rutile TiO2 in P42/mnm; GGA-PBEsol (remark: without LO-TO splitting); maximum zone-center phonon frequency (no LO-TO splitting) 794 cm-1 [expt.: highest zone-centre phonon 826 cm⁻¹ (rutile, Raman-active B2g mode)]
HInO₂ in Pa3̄; PET-OMat-S+D3(BJ) (machine-learned potential); isotropic shear modulus μ (Hill approximation) 64.34 GPa; modulus of elasticity (Hill average) 169.8 GPa; elastic tensor component C11 239.5 GPa; elastic tensor component C12 115.7 GPa; elastic tensor component C44 66.03 GPa; Poisson's ratio (Voigt–Reuss–Hill average) 0.320
AgAlO₂ in P4/mmm; optB86b-vdW (remark: doubtful); mean density of states in a window of roughly ±0.2 eV centred on E_F 0.132 states/eV per atom
Mo₃WS₈ in Imm2, (010) plane strained biaxially by +1.5%; PBE+D3(BJ) (remark: doubtful); electron effective mass 0.64 m_0
Au₃Ni in Pm3̄m, at the lattice parameters of Pt₃Ni; EAM (force field); longitudinal wave speed c_L in a polycrystal 4.207 km s⁻¹; shear sound speed (polycrystalline) 1.713 km s⁻¹; Debye temperature derived from elastic moduli 240.3 K
ferrite (Fe); BLYP; volume 12 Å^3/atom [expt.: volume 11.64 Å³/atom (10 K, diffraction)]
IrCoNiSi₆ in I4mm, under 12 GPa; GGA-PBE; mean density of states in a window of roughly ±0.2 eV centred on E_F 0.278 states/eV per atom
Fe₃Co₆InAl₂ in Immm, -3.6% biaxial strain in (001), no Poisson relaxation; GGA-PBEsol; net magnetic moment μ 1.2 Bohr magnetons per atom
GeZr₂O₆ in C222; r²SCAN (remark: doubtful: it includes the strain energy of another functional's geometry); E_form -2.9 eV per atom
SiGe in P3m1, +1% uniaxial strain along [1-100]; DFT-LDA; average transverse strain -0.175 %
MnTiO₃-II, (0001) plane strained biaxially by -2.25%; GGA-PBEsol; (0001) out-of-plane strain 2.257 %
CdNi₂O₄ in Fd3̄m, (110) plane strained biaxially by +1.5%; SevenNet-0 (machine-learned potential); total energy per atom referenced to zero strain -0.717 meV atom⁻¹; average in-plane normal stress (+ tensile, − compressive) 1.792 GPa